DFT results

- ordered Sn0.5Ge0.5O2 (P-42_1m, tetragonal): DFT-r2SCAN computed minimum direct energy gap 1.778 eV
- rock-salt AgCl (Fm-3m, cubic), (001) surface plane, thickness t = 8.4 Å: DFT-PBEsol computed minimum direct energy gap 2.408 eV; vs experiment: bulk AgCl (Fm-3m): smallest direct gap 5.1 eV (roughly, at an unstated temperature, from the absorption edge)
- ordered Sr0.25Ca0.75O (R-3m, rhombohedral): DFT-PBEsol computed minimum direct energy gap 3.652 eV
- silver copper sulfide (AgCuS) (Cmcm, orthorhombic), (010) surface plane, thickness t = 3.4 Å: LAK computed minimum direct energy gap 1.821 eV; vs experiment: bulk AgCuS (room-temperature orthorhombic (beta), Cmc21): band gap 1.25 eV (powder, 300 K, diffuse reflectance)
- beta-GaSe (P63/mmc), sheet, 2 layers: HSE06@PBE computed minimum direct energy gap 2.307 eV; vs experiment: bulk GaSe (P63/mmc): smallest direct gap 1.97 eV (powder, diffuse reflectance)
- Cd2ZnS2Se (Imm2, orthorhombic), (010) surface plane, thickness t = 18.2 Å: HSE06@PBE computed minimum direct energy gap 2.252 eV
- aluminum nitride (AlN) (F-43m, cubic), (110) surface plane, thickness t = 9.3 Å: DFT-PBEsol computed minimum direct energy gap 2.911 eV; vs experiment: AlN (F-43m): smallest direct gap 5.93 eV (film, spectroscopic ellipsometry)
- gallium aluminum oxide (GaAlO3) (R3c, rhombohedral), (11-20) surface plane, thickness t = 9.9 Å: HSE06@PBE computed minimum direct energy gap 3.781 eV; vs experiment: GaAlO3 (alloy, R-3c): band gap 6.45 eV (film, XPS energy-loss onset)
- magnesium mercury zinc telluride (MgHgZnTe3) (Imm2, orthorhombic), (100) surface plane, thickness t = 8.9 Å: HSE06@PBE computed minimum direct energy gap 2.077 eV
- barium telluride (BaTe), film with its surfaces parallel to the (110) planes, about 10 Å thick, with strontium in place of the outermost barium: HSE06@PBE computed minimum direct energy gap 2.589 eV
- scandium copper telluride (ScCuTe2) (P3m1, trigonal), (11-20) surface plane, thickness t = 4.2 Å: DFT-r2SCAN computed minimum direct energy gap 1.313 eV
- CdI2-type MgI2 (P-3m1), sheet, 3 layers: HSE06@PBE computed minimum direct energy gap 4.856 eV
- Nb2O5 (P21/m), sheet, 1 layer: DFT-PBE computed minimum direct energy gap 2.855 eV; vs experiment: bulk Nb2O5 (orthorhombic T-phase, Pbam): band gap 3.42 eV (powder, UV-vis spectroscopy)
- 3R-WS2: PBE0@PBE computed minimum direct energy gap 3.095 eV; vs experiment: smallest direct gap 2.06 eV (3R, 77 K, A exciton transition energy, exciton binding not added)
- potassium indium sulfide (KInS2) (R-3m, rhombohedral), (11-20) surface plane, thickness t = 5.8 Å: DFT-r2SCAN computed minimum direct energy gap 2.190 eV
- LiSrSbS3 (P2_1/c, monoclinic), (001) surface plane, thickness t = 12.1 Å: HSE06@PBE computed minimum direct energy gap 2.547 eV
- BiSbSTe2 (R3m, rhombohedral), atomically thin sheet, 2L: r²SCAN+rVV10 computed minimum direct energy gap 0.793 eV
- ZnCdTe2 (I-42d), (110) surface, 8.9 Å film: DFT-PBEsol computed minimum direct energy gap 1.603 eV
- tetragonal SrHfO3 (I4/mcm), (100) surface, 11.6 Å film: DFT-PBE (remark: doubtful) computed minimum direct energy gap 3.776 eV; vs experiment: SrHfO3 (Pnma): band gap 6.1 eV (film, spectroscopic ellipsometry)
- magnesium hafnium oxide (MgHf2O5) (Cmcm, orthorhombic), (001) surface plane, thickness t = 15.5 Å: DFT (LDA) computed minimum direct energy gap 4.080 eV
- LaYO3 (P21/m): DFT-PBEsol computed minimum direct energy gap 4.119 eV
- ordered Sc0.75Al0.25N (R-3m, rhombohedral), (11-20) surface plane, thickness t = 4.6 Å: r²SCAN+D3(BJ)-ATM computed minimum direct energy gap 0.289 eV
- GeSi2 (C2/m), (001) surface, 4.5 Å film, hydrogen-capped: HSE06@PBE computed minimum direct energy gap 2.648 eV
- silver rhenium oxide (AgReO4) (I4_1/a, tetragonal), (001) surface plane, thickness t = 14.5 Å: HSEsol computed minimum direct energy gap 3.941 eV
- In4AlP3As2 (R3m, rhombohedral), (11-20) surface plane, thickness t = 8.4 Å: DFT-PBE computed minimum direct energy gap 1.205 eV
- akimotoite (MgSiO3) (R-3, rhombohedral), (0001) surface plane, thickness t = 4.6 Å: HSE06@PBE computed minimum direct energy gap 4.928 eV; vs experiment: bulk MgSiO3 (enstatite, Pbca): band gap 8.8 eV (300 K, normal-incidence specular reflectance)
- Sn3SSe5 (Cm, monoclinic), atomically thin sheet, 1-layer slab: r²SCAN+D3(BJ) computed minimum direct energy gap 1.139 eV; vs experiment: bulk Sn3SSe5 (alloy, P-3m1): optical gap 1.41 eV (300 K, piezoreflectance)
- Li4PCl (R-3m), (11-20) surface, 8.4 Å film: DFT-PBE computed minimum direct energy gap 1.412 eV
- BiSbSeTe2 (C2/m, monoclinic), atomically thin sheet, 2L: HSE06@PBE computed minimum direct energy gap 0.719 eV
- Cd3SeTe2 (Imm2, orthorhombic): DFT-PBEsol computed minimum direct energy gap 0.441 eV
- InS (R3m), sheet, 2 layers: HSE06@PBE computed minimum direct energy gap 2.097 eV; vs experiment: bulk InS (orthorhombic, Pnnm): smallest direct gap 2.58 eV (single crystal, 10 K, optical absorption)
- Sb2Se3 (Pnma, orthorhombic): HSE06@PBE computed minimum direct energy gap 1.250 eV; vs experiment: smallest direct gap 1.17 eV (orthorhombic, 298 K)